Simulation summary

formula	symmetry	system	theory	remark	result	experiment
MoReS2Te2	#156	+2% biaxial strain in the (0001) plane, other dimensions held	optB88-vdW	-	near-Fermi-level density of states (DOS, window half-width ≈ 0.2 eV) 0.656 states/eV per atom; strain energy Es 6.583 meV/atom; direction-averaged in-plane stress σip (positive for tension) 2.254 GPa	-
WTi4C5	R-3m	+2.4% uniaxial strain along [0001]	GFN1-xTB (tight binding)	-	strain energy Es 5.687 meV/atom; longitudinal stress in uniaxial tension (+) or compression (−) 7.748 GPa	-
TaRu	P4/mmm	-	DFT (PBE)	-	cell length a 3.059 Å; lattice parameter c 3.418 Å; theoretical density 14.64 g/cm^3; mean nearest-neighbour distance 2.757 Å; shortest Ta–neighbor distance in the first coordination shell 2.757 Å; maximum distance from Ta to its first-shell neighbors 3.418 Å	a = 3.02, c = 3.37 Å (diffraction), density = 14.83 g/cm³ (L1_0)
SiWO5	Pmma	-	CHGNet 0.3.0 (machine-learned potential)	without LO-TO splitting	highest-frequency Γ mode without LO–TO splitting 980 cm⁻¹	-
ordered Sc0.25In0.25Al0.5N	#156	-	PET-MAD-S 1.6 (machine-learned potential)	-	elastic stiffness coefficient c44 65.64 GPa; Poisson's ratio (Voigt–Reuss–Hill average) 0.307; polycrystalline longitudinal sound velocity 7.853 km/s; vt (polycrystal) 4.142 km/s; θD^el 591.9 K	-
YScTa2O8	P2	-	MACE-MPA-0 (machine-learned potential)	-	bulk elastic modulus 145 GPa	-
CdPbSeTe	#38	-	PBE+D3	-	near-Fermi-level density of states (DOS, window half-width ≈ 0.2 eV) 0.117 states/eV per atom	-
Na-Pt compound NaPt2	#227	on the lattice of NaAg2	vdW-DF-cx	-	frequency of the lowest Γ-point optical mode (negative values denote imaginary frequencies) 66.19 cm⁻¹	-
AlB2-type TaB2	#191	-	PW91	-	volume 9 Å³/atom	volume = 8.93 Å³/atom (diffraction)
ordered W0.5Mo0.5SeTe	#187	-	PBE+D3(BJ)	-	conduction-band effective mass 0.42 mₑ	-
Si2SeCTe5	P3m1	at 4 GPa	rev-vdW-DF2	doubtful: the cell's symmetry or starting geometry may have kept it from a lower structure	cell length a 3.787 Å; lattice parameter c 16.07 Å; theoretical density 6.529 g/cm^3; mean nearest-neighbour distance 2.698 Å; shortest Te–neighbor distance in the first coordination shell 2.422 Å; maximum distance from Te to its first-shell neighbors 3.275 Å	-
CsCl-type RbCl	-	+1.2% biaxial strain in the (110) plane	GW (G₀W₀@PBEsol)	-	theoretical minimum vertical band gap 7.680 eV	unstrained RbCl (Fm-3m): band gap = 8.29 eV
CsCo3F10 (cesium cobalt fluoride)	#28	-	PBE+U	-	ΔEf -2.3 eV per atom	-
ordered W0.5Mo0.5S0.75Se1.25	#156	-	PBE+D3(BJ)	-	volume 19 Å³/atom	-
Ti-Al compound TiAl	#129	+3% uniaxial strain along [110]	DFT (PBEsol)	doubtful	strain energy Es 3.596 meV/atom	-
TiSeTe	-	2D form, +2% uniaxial strain along a shortest lattice vector, other dimensions held	MACE-MPA-0 (machine-learned potential)	-	strain energy Es 2.648 meV/atom; in-plane uniaxial stress (+ tensile, − compressive) 1.077 N/m	-